Calculated properties

Within DFT (PBEsol), Li₂O (space group P4₂/mnm) (remark: without LO-TO splitting) is found to have an ω_max(Γ) of 702 cm⁻¹. Experiment gives Li2O (antifluorite, Fm-3m) a highest zone-centre phonon of 520 cm⁻¹ (powder, Raman spectroscopy).

Within PET-OMAD-S (machine-learned potential), hexagonal B₂Nb ((101̄0)-plane biaxial strain: -0.8%) (remark: without LO-TO splitting) is found to have an ω_max(Γ) of 785 cm⁻¹.

Al₃As₄In₃Sb₂ (space group P3m1) ((112̄0)-plane biaxial strain: -3%) was studied in HSE06 hybrid DFT (remark: without LO-TO splitting), where its ω_max(Γ) equals 390 cm⁻¹.

Within r2SCAN meta-GGA, AlAsGaSb (space group Pmm2) (P = 1.5 GPa) (remark: without LO-TO splitting) is found to have an ω_max(Γ) of 358 cm⁻¹.

Within MEAM (force field), L12 Cu₃Pt (remark: without LO-TO splitting) is found to have an ω_max(Γ) of 201 cm⁻¹.

BeCdP₄Pb₂ (space group I4̄) was studied in r2SCAN meta-GGA (remark: without LO-TO splitting), where its ω_max(Γ) equals 529 cm⁻¹.

Within HSE06 hybrid DFT, Au₃Sc₄Tl (space group R3̄m) (P = 3 GPa) (remark: without LO-TO splitting) is found to have an ω_max(Γ) of 222 cm⁻¹.

Within DFT (PBEsol), AsCsP₂Zn₄ (space group P4/mmm) (remark: without LO-TO splitting) is found to have an ω_max(Γ) of 309 cm⁻¹.